Calculated properties

compound  space group  case  functional  remark  result  observed
Rh₃Ir  Pm3̄m  uniaxially strained by -3% along [001]  GAM  -  average volume per atom 14.1 A^3/atom  -
Pb₄CdS₅  R3̄m  -  DFT (LDA)  -  formation energy from the elements -0.61 eV atom⁻¹  -
NiSi  Pmmn  -  DFT-PBEsol  -  lattice parameter along the a axis 2.956 angstrom; length of lattice vector b 3.272 angstrom; lattice parameter c 4.673 angstrom; ρ_calc 6.377 g/cm3; average nearest-neighbor distance 2.332 angstrom  a = 3.021 Å (synchrotron powder XRD, on the paper's own axes); NiSi (B31 (MnP type), Pnma): density = 5.86 g/cm³
Na₂LiN₉  C2/m  -  DFT (r2SCAN)  -  average volume per atom 12.9 A^3/atom  -
B₃Al₂N₃P₂  R3m  -  hybrid DFT (HSE06)  -  average volume per atom 10.1 A^3/atom  -
AlB2-type ScB₂  P6/mmm  (0001) in-plane biaxial strain of -1.6%  DFT (r2SCAN)  -  average volume per atom 9.8 A^3/atom  unstrained ScB2 (P6/mmm): volume = 10.08 Å³/atom (diffraction)
Ba₃P₂  P3̄m1  -  DFT-PBEsol  -  average volume per atom 34.0 A^3/atom  -
Sr₂Al₂Si₂PN₅  P1  -  vdW-DF3-opt1  doubtful: it includes the strain energy of another functional's geometry  mixing energy relative to SrAlSiN₃ and SrAlSiP₃ in the P21 structure 96.06 meV atom⁻¹  -
ordered Ba₀.₅Sr₀.₅AgGa  P3̄m1  -  DFT-PBEsol  -  theoretical E_g 0.00 eV  -
Ti₅Ni₃  P4/mmm  -  vdW-DF3-opt2  -  average volume per atom 14.1 A^3/atom  -
CaBe₅As₄  P3̄m1  -  DFT (LDA)  -  theoretical E_g 0.29 eV  -
Ba₅OSe₄  Immm  -  MACE-MPA-0 (machine-learned potential)  -  average volume per atom 34.2 A^3/atom  -